DFT results

[r2SCAN] zinc-blende ZnTe: shear modulus (Hill average) = 25.92 GPa, Young's modulus (Hill average) = 66.26 GPa, elastic constant C11 = 72.32 GPa, elastic constant C12 = 38.58 GPa, elastic constant C44 = 34.56 GPa; vs experiment: shear modulus = 23.5 GPa, Young's modulus = 61 GPa (literature aggregate value), C11 = 71.34 GPa (cubic, single crystal, 298 K), C12 = 40.8 GPa (zincblende, 298 K), C44 = 31.15 GPa (cubic, single crystal, 298 K, constant E)
[PBEsol] monoclinic ordered W₀.₇₅Mo₀.₂₅Si₂ in C2/m, monoclinic, -0.75% strain applied along the [100] axis: longest distance from W to its first shell of neighbours = 2.614 Å, mean transverse strain = 0.137 %
[WC] trigonal PtTiSe₂Te₂ in P3̄m1, trigonal, pressure: 1 GPa: density of states within about 0.2 eV of the Fermi level = 0.586 states/eV per atom, spin polarisation near the Fermi level = 41.60 %, largest spin moment on one atom = 0.265 μB
[LDA] orthorhombic-I HfO₂ in Pbca, orthorhombic: calculated smallest direct gap = 3.800 eV; vs experiment: HfO2 (phase not stated): smallest direct gap = 5.9 eV
[mBJ] tetragonal ZrO₂ in P4₂/nmc, tetragonal: calculated smallest direct gap = 5.098 eV; vs experiment: ZrO2 (tetragonal, P42/nmc): smallest direct gap = 5.87 eV (film, nanostructure, 5 nm layers in Al2O3 nanolaminate, Al2O3 absorption subtracted, optical transmission and reflection)
[PET-OMAD-S (machine-learned potential)] nitratine (NaNO₃), +2.4% biaxial strain parallel to (0001): energy relative to the unstrained cell = 2.694 meV/atom, mean in-plane stress, positive in tension = 1.422 GPa
[HSE06] monoclinic Pd₂TeSeS₂ in Pc, monoclinic, +2.4% strain applied along the [001] axis: calculated band gap = 1.32 eV
[PBE] trigonal ordered Ga₀.₅Al₀.₅P in P3m1, trigonal, -0.8% strain applied along the [0001] axis: hole mass (harmonic mean over directions) = 0.338 m_e
[PET-OMat-S (machine-learned potential)] orthorhombic AlSb in Cmcm, orthorhombic, +3% strain applied along the [010] axis (remark: without LO-TO splitting): top optical phonon = 240 cm-1; vs experiment: unstrained AlSb (F-43m): highest zone-centre phonon = 319 cm⁻¹ (infrared reststrahlen reflectivity)
[LDA] tetragonal NiCoAl in I4mm, tetragonal: density of states within about 0.2 eV of the Fermi level = 1.327 states/eV per atom, mean Fermi velocity = 2.023 10⁵ m/s, spin polarisation near the Fermi level = -43.01 %, largest spin moment on one atom = 0.422 μB
[PBE] cubic HgCsCl₃ in Pm3̄m, cubic, +0.75% strain applied along the [110] axis: calculated band gap = 0.00 eV
[PBEsol] Cs2LiGaH4F2 in C2/m, +2% uniaxial strain along [001], other dimensions held: mean distance to the nearest neighbour = 2.046 Å, shortest distance from H to its first shell of neighbours = 1.725 Å, longest distance from H to its first shell of neighbours = 1.725 Å
[HSE06@PBE] monoclinic Y₂GeSiO₇ in Cm, monoclinic, -1.5% strain applied along the [001] axis: calculated band gap = 6.28 eV
[PBE+U] Tb5Eu3Pt2In2 in F-43m (remark: 4f levels left out): calculated gap between filled and empty bands at the mesh's k-points, which can be wider than the band gap (0 if under 0.1 eV) = 0.00 eV
[PBEsol] monoclinic W₂ZnCdO₈ in P2, monoclinic, +1.5% biaxial strain parallel to (010): volume = 11.9 Å³/atom
[RPBE] Cr₃Se₄, two-dimensional crystal: density of states within about 0.2 eV of the Fermi level = 0.456 states/eV per atom, spin polarisation near the Fermi level = 97.89 %, largest spin moment on one atom = 3.548 μB
[SCAN] trigonal Pt₄S₄Se₃Te in P3m1, trigonal: density of states within about 0.4 eV of the Fermi level = 0.478 states/eV per atom
[HSEsol] GeCrTe₃, two-dimensional crystal: calculated band gap = 0.86 eV
[mBJ] Mg3ZnGe2O8 in R-3m (remark: doubtful): hole mass (harmonic mean over directions) = 1.721 m_e
[PBEsol] tetragonal GeS₂ in I4̄2d, tetragonal, -1% biaxial strain parallel to (110): hole mass (harmonic mean over directions) = 0.569 m_e, energy relative to the unstrained cell = 0.830 meV/atom, mean in-plane stress, positive in tension = -0.430 GPa
[PBEsol] ordered In₀.₅Ga₀.₅Se, two-dimensional crystal, under an in-plane biaxial strain of -1.5%: hole mass (harmonic mean over directions) = 0.324 m_e
[PBE] Fe2Co4InSi in R-3m (remark: doubtful): density of states within about 0.2 eV of the Fermi level = 0.510 states/eV per atom, spin polarisation near the Fermi level = -22.98 %
[PBE] PbF₄, two-dimensional crystal (remark: without LO-TO splitting): top optical phonon = 612 cm-1
[PBE] MgLuIn3Tl3 in P-4m2, +0.5% biaxial strain in the (001) plane: volume = 26.8 Å³/atom
[PBE] tetragonal ReNaS₄ in I4₁/amd, tetragonal: hole mass (harmonic mean over directions) = 0.674 m_e
[GFN1-xTB (tight binding)] trigonal Ga₅InAs₅Sb in P3m1, trigonal: elastic constant C44 = 19.64 GPa, Poisson's ratio (Hill average) = 0.314, Vickers hardness (empirical estimate) = 3.741 GPa, longitudinal speed of sound in a polycrystal = 4.151 km/s, transverse speed of sound in a polycrystal = 2.160 km/s, elastic Debye temperature = 246.1 K
[PBE] β-Sn in I4₁/amd, tetragonal: density of states within about 0.2 eV of the Fermi level = 0.505 states/eV per atom, mean Fermi velocity = 12.30 10⁵ m/s
[PBEsol] Na6S5O in P31m: calculated smallest direct gap = 1.266 eV
[PBEsol] Sc2Te3 in C2/c, +3% biaxial strain in the (001) plane, other dimensions held: energy relative to the unstrained cell = 14.36 meV/atom, mean in-plane stress, positive in tension = 3.078 GPa
[MACE-MPA-0 (machine-learned potential)] cubic TiN in Fm3̄m, cubic, at the lattice parameters of TiC: bulk modulus = 202 GPa; vs experiment: unstrained TiN (cubic, Fm-3m): bulk modulus = 325 GPa
[r2SCAN] monoclinic Pt₂CoCa₇O₁₂ in C2, monoclinic: net moment = 0.14 μB/atom
[r2SCAN] hexagonal Cd₂MgS₃ in P6₃mc, hexagonal, +1% biaxial strain parallel to (101̄0): lattice constant c = 20.24 Å, density = 3.866 g/cm³, mean distance to the nearest neighbour = 2.503 Å, shortest distance from S to its first shell of neighbours = 2.459 Å, longest distance from S to its first shell of neighbours = 2.562 Å, strain normal to the (10-10) plane = -1.103 %